| crystal | space group | system | functional | remark | result | experiment |
|---|---|---|---|---|---|---|
| Cd6S2SeTe3 | Cm | biaxial ε_∥ = +2%, (001) plane | MS2 | - | CBM effective mass 0.09 m_e | - |
| MnGe | P213 | +3% uniaxial strain along [001] | PBEsol | - | magnetic moment 0.96 Bohr magnetons per atom | unstrained MnGe (cubic B20 (FeSi type), P213): saturation moment per atom = 1 μB (ceramic, high-field magnetisation) |
| Ca2Cu2Cr2TeS5 | Pm | - | PET-OMat-S (machine-learned potential) | - | B_0 59 GPa | - |
| Ni4CoSi10 | C2/m | -3% [001] uniaxial strain, lateral dimensions fixed | r2SCAN | - | calculated bandgap energy 0.00 eV | - |
| TiHgCu2S4 | I-42m | - | r2SCAN | doubtful | hole effective mass (harmonic mean over directions) 0.948 m_e | - |
| Ni6Cu2Sn4BiSb | P1 | - | PET-OMat-S (machine-learned potential) | without LO-TO splitting | highest optical phonon frequency at Γ 253 cm^-1 | - |
| C6H18N8O6S2 | P-1 | biaxial ε_∥ = -3.6%, (001) plane | HSE06+BSE | - | binding energy of the lowest zero-momentum exciton 2.219 eV; excitation energy of the lowest-lying bright excitonic state 3.458 eV | - |
| ordered LaCd3Si0.5Ge0.5 | Amm2 | - | PET-OMat-S (machine-learned potential) | - | lowest q = 0 optical phonon frequency ν_opt (minus sign if imaginary) 35.10 cm^-1 | - |
| ordered LiMg0.5Cd0.5Sb | P-4m2 | - | PBEsol | - | Debye temperature Θ_D from the average sound velocity 270.1 K | - |
| SnIrTe4 | P2/m | - | HSE06 | doubtful: it includes the strain energy of another functional's geometry | enthalpy of formation -0.30 eV atom⁻¹ | - |
| CuAg3Se2 | R-3m | - | PBEsol | - | enthalpy of formation 0.14 eV atom⁻¹ | - |
| Ir6Y2B | Fm-3m | biaxial ε_∥ = +2%, (001) plane | r²SCAN+SOC | - | average DOS within approximately ±0.2 eV of the Fermi level 0.507 states/eV per atom; strain energy E_s 14.07 meV atom⁻¹; direction-averaged in-plane stress σ_ip (positive for tension) 7.136 GPa | - |
| RuAu7 | Fm-3m | - | PBEsol | - | enthalpy of formation 0.22 eV atom⁻¹ | - |
| In5N2Sb3 | Imm2 | - | PBEsol | - | enthalpy of formation 0.09 eV atom⁻¹ | - |
| Al4NiCuRh6 | I4/mmm | biaxial ε_∥ = +2.4%, (001) plane | PET-OMat-S (machine-learned potential) | - | cell volume per atom 13.7 Å³/atom | - |
| Al4AgCo2Ir | C2/m | C2/m site ordering | PBEsol | - | ρ_calc 8.433 g cm⁻³; average distance from each atom to its closest neighbor 2.520 Å; a-axis lattice constant 7.344 Å; unit-cell edge length b 12.39 Å; cell parameter along the c axis 7.328 Å; conventional unit-cell parameter β 111.3 degrees | - |
| Ag4CoY5 | P4/mmm | - | r2SCAN | - | enthalpy of formation -0.30 eV atom⁻¹ | - |
| ordered CrTa0.5Nb0.5C2 | Imma | ordered, space group Imma, 46% unlike pairs | optPBE-vdW | - | calculated bandgap energy 0.00 eV | - |
| Zr2Nb2Ge3 | C2/m | +2.25% biaxial strain in the (001) plane, other dimensions held | LDA | - | average DOS within approximately ±0.2 eV of the Fermi level 0.463 states/eV per atom | - |
| MnFe2Co4Pt2 | P3m1 | +1% biaxial strain in the (0001) plane | r2SCAN | - | magnetic moment 1.91 Bohr magnetons per atom | - |
| NiBr2 | Pa-3 | - | PBEsol | not the ground state; doubtful | average DOS within approximately ±0.4 eV of the Fermi level 0.847 states/eV per atom; G_H 19.81 GPa; Young's modulus (Voigt–Reuss–Hill average) 54.63 GPa; elastic stiffness coefficient c11 99.41 GPa; elastic stiffness coefficient c12 63.15 GPa; elastic stiffness coefficient c44 21.01 GPa | - |
| Al4PtNiCo2 | Pmm2 | - | PBEsol | - | average DOS within approximately ±0.2 eV of the Fermi level 0.525 states/eV per atom; spin polarization around the Fermi energy 3.21 %; G_H 60.84 GPa; Young's modulus (Voigt–Reuss–Hill average) 164.5 GPa; largest local magnetic moment (spin contribution) 0.520 Bohr magnetons; Hill-averaged Poisson ratio 0.352 | - |
| ordered HgS0.25Se0.5Te0.25 | C2 | - | r2SCAN | - | energy relative to the ordered P-4m2 structure -1.318 meV atom⁻¹ | - |
| BiScCaRaO6 | F-43m | - | HSE06 | doubtful | CBM effective mass 0.39 m_e | - |